Simulation summary

Experiment gives FeS2 (Pnnm) a highest zone-centre phonon of 455 cm⁻¹ (Raman scattering).
Q: What does PBEsol give for marcasite FeS2 (remark: without LO-TO splitting)?
A: The highest zone-center phonon frequency is 481 cm⁻¹.

Q: What does PBEsol give for ordered Hf0.5Zr0.5N (#160) (remark: without LO-TO splitting)?
A: The highest zone-center phonon frequency is 532 cm⁻¹.

In the lab, TiCoSb (half-Heusler, F-43m) at ambient pressure shows a highest zone-centre phonon of 264 cm⁻¹ (300 K, Raman spectroscopy).
Q: What does AM05 give for half-Heusler TiCoSb (F-43m) (at 8 GPa) (remark: doubtful: the differences between the cells may be largely numerical noise or rounding; without LO-TO splitting)?
A: The highest zone-center phonon frequency is 302 cm⁻¹.

Measurements on CdGa2Se4 (I-4) find a highest zone-centre phonon of 257 cm⁻¹ (single crystal, room-temperature Raman).
Q: What does PET-OMAD-S (machine-learned potential) give for defect chalcopyrite CdGa2Se4 (remark: without LO-TO splitting)?
A: The highest zone-center phonon frequency is 249 cm⁻¹.

Q: What does PET-MAD-S 1.6 (machine-learned potential) give for AuAgIn (#216) (remark: without LO-TO splitting)?
A: The highest zone-center phonon frequency is 131 cm⁻¹.

Q: What does PBEsol give for ScH2 (Fm-3m) (on the lattice of LuH2) (remark: without LO-TO splitting)?
A: The highest zone-center phonon frequency is 1045 cm⁻¹.

Task: estimate the PBEsol result for B2 RhAl (#221) (remark: without LO-TO splitting).
Answer: highest zone-center phonon frequency 290 cm⁻¹

Task: estimate the PET-OMat-S (machine-learned potential) result for Mo2ZrCN2 (#156) (remark: without LO-TO splitting).
Answer: highest zone-center phonon frequency 631 cm⁻¹

Q: What does PET-MAD-S 1.6 (machine-learned potential) give for RuCu (P-6m2) (remark: without LO-TO splitting)?
A: The highest zone-center phonon frequency is 244 cm⁻¹.

Q: What does PET-OMAD-S (machine-learned potential) give for TiNb2Ru3 (P4/mmm) (remark: without LO-TO splitting)?
A: The highest zone-center phonon frequency is 290 cm⁻¹.

Q: What does r2SCAN give for CuRh (#164) (remark: without LO-TO splitting)?
A: The highest zone-center phonon frequency is 253 cm⁻¹.

Q: What does LDA give for ordered Mg0.5Zn0.5Se (#156) (remark: without LO-TO splitting)?
A: The highest zone-center phonon frequency is 301 cm⁻¹.